DFT results

With rev-vdW-DF2, we obtain for SnBrI (space group No. 156) a stiffness matrix element C33 of 19.36 GPa and a stiffness matrix element C44 of 7.36 GPa.

With PBE, we obtain for NaNbSe2 (space group No. 194) a stiffness matrix element C33 of 107.9 GPa and a stiffness matrix element C44 of 33.32 GPa.

With PBEsol, we obtain for PbGeC2 (space group P3m1) (on the lattice of PbSiC2) a stiffness matrix element C33 of 383.1 GPa, a stiffness matrix element C44 of 71.55 GPa, a ν (Hill average) of 0.274, a polycrystalline longitudinal elastic wave velocity vl of 5.741 km/s, a vt (polycrystal) of 3.203 km/s and a Debye temperature from elastic wave velocities of 440.5 K.

With PBE, we obtain for GaAlP2 (space group P3m1) (on the lattice of GaAlAs2) a stiffness matrix element C33 of 113.6 GPa, a stiffness matrix element C44 of 37.03 GPa, a ν (Hill average) of 0.125, a polycrystalline longitudinal elastic wave velocity vl of 5.990 km/s, a vt (polycrystal) of 3.920 km/s and a Debye temperature from elastic wave velocities of 444.3 K.

Calculations on GaBP2 (space group No. 115) with r²SCAN yield a stiffness matrix element C33 of 239.8 GPa, a stiffness matrix element C44 of 107.3 GPa, a ν (Hill average) of 0.196, a Vickers hardness HV from an empirical formula of 13.77 GPa, a polycrystalline longitudinal elastic wave velocity vl of 7.986 km/s and a vt (polycrystal) of 4.912 km/s.

With LDA, we obtain for BaHfO2S (space group No. 123) (under 3 GPa) a stiffness matrix element C33 of 272.7 GPa and a stiffness matrix element C44 of 48.72 GPa.

With PBE, we obtain for ScGaN2 (space group No. 166) (in the ScAlN2 lattice) a stiffness matrix element C33 of 505.0 GPa and a stiffness matrix element C44 of 131.8 GPa.

Calculations on Cu2InAlO4 (space group No. 164) with PBE yield a stiffness matrix element C33 of 407.5 GPa, a stiffness matrix element C44 of 25.46 GPa, a ν (Hill average) of 0.349, a polycrystalline longitudinal elastic wave velocity vl of 5.944 km/s, a vt (polycrystal) of 2.864 km/s and a Debye temperature from elastic wave velocities of 416.1 K.

With PBEsol, we obtain for Sr6SiN2S (space group No. 123) a stiffness matrix element C33 of 109.0 GPa and a stiffness matrix element C44 of 25.57 GPa.

Calculations on MgZnSSe (space group R3m) with LDA yield a stiffness matrix element C33 of 151.6 GPa and a stiffness matrix element C44 of 49.52 GPa.

Calculations on beta-germanium(IV) nitride (space group No. 176) with PBE yield a stiffness matrix element C33 of 385.4 GPa, a stiffness matrix element C44 of 65.67 GPa, a ν (Hill average) of 0.303, a Vickers hardness HV from an empirical formula of 11.90 GPa, a polycrystalline longitudinal elastic wave velocity vl of 7.399 km/s and a vt (polycrystal) of 3.930 km/s. When Ge3N4 (Fd-3m) is measured, the nanoindentation hardness is 31 GPa (polycrystal, nanoindentation).

With LDA, we obtain for zirconium(IV) sulfide (space group No. 164) a stiffness matrix element C33 of 54.72 GPa, a stiffness matrix element C44 of 14.76 GPa and a ν (Hill average) of 0.217.

With PBE, we obtain for caesium hexafluorotitanate (space group No. 164) a stiffness matrix element C33 of 21.72 GPa, a stiffness matrix element C44 of 5.73 GPa, a ν (Hill average) of 0.320, a polycrystalline longitudinal elastic wave velocity vl of 2.620 km/s, a vt (polycrystal) of 1.348 km/s and a Debye temperature from elastic wave velocities of 165.9 K.

With LDA, we obtain for InBPAs (space group No. 156) a stiffness matrix element C33 of 247.3 GPa and a stiffness matrix element C44 of 41.22 GPa.

With rev-vdW-DF2, we obtain for ZrSSe (space group P3m1) a stiffness matrix element C33 of 42.24 GPa and a stiffness matrix element C44 of 12.08 GPa.

With r2SCAN+D3(BJ), we obtain for In3GaTe4 (space group No. 156) a stiffness matrix element C33 of 26.28 GPa, a stiffness matrix element C44 of 9.19 GPa and a ν (Hill average) of 0.241.

Calculations on BAs (space group P-6m2) with rev-vdW-DF2 yield a stiffness matrix element C33 of 24.47 GPa and a stiffness matrix element C44 of 5.80 GPa.

With PBEsol, we obtain for NaZnP (space group No. 129) a stiffness matrix element C33 of 78.43 GPa, a stiffness matrix element C44 of 26.28 GPa, a ν (Hill average) of 0.254, a polycrystalline longitudinal elastic wave velocity vl of 4.898 km/s, a vt (polycrystal) of 2.814 km/s and a Debye temperature from elastic wave velocities of 352.9 K.

Calculations on cristobalite-like boron phosphate with PBEsol yield a stiffness matrix element C33 of 159.6 GPa, a stiffness matrix element C44 of 62.17 GPa, a ν (Hill average) of 0.111, a polycrystalline longitudinal elastic wave velocity vl of 7.047 km/s, a vt (polycrystal) of 4.663 km/s and a Debye temperature from elastic wave velocities of 690.4 K.

Calculations on InAlO3 (space group R3c) with PBE yield a stiffness matrix element C33 of 239.5 GPa and a stiffness matrix element C44 of 84.01 GPa.

Calculations on Y2InN3 (space group No. 164) with PBEsol yield a stiffness matrix element C33 of 311.7 GPa, a stiffness matrix element C44 of 81.24 GPa, a ν (Hill average) of 0.265, a polycrystalline longitudinal elastic wave velocity vl of 6.654 km/s, a vt (polycrystal) of 3.760 km/s and a Debye temperature from elastic wave velocities of 520.5 K.

Calculations on CdGe2Br6 (space group No. 164) with rVV10 yield a stiffness matrix element C33 of 27.66 GPa, a stiffness matrix element C44 of 6.55 GPa and a ν (Hill average) of 0.304.

Calculations on SiSe2 (space group P3221) with PBEsol yield a stiffness matrix element C33 of 96.29 GPa, a stiffness matrix element C44 of 19.11 GPa, a ν (Hill average) of 0.326, a polycrystalline longitudinal elastic wave velocity vl of 3.195 km/s, a vt (polycrystal) of 1.624 km/s and a Debye temperature from elastic wave velocities of 185.9 K.

With LDA, we obtain for wurtzite SiGe (space group P63mc) a stiffness matrix element C33 of 199.9 GPa, a stiffness matrix element C44 of 46.75 GPa, a ν (Hill average) of 0.217, a Vickers hardness HV from an empirical formula of 8.943 GPa, a polycrystalline longitudinal elastic wave velocity vl of 6.389 km/s and a vt (polycrystal) of 3.840 km/s.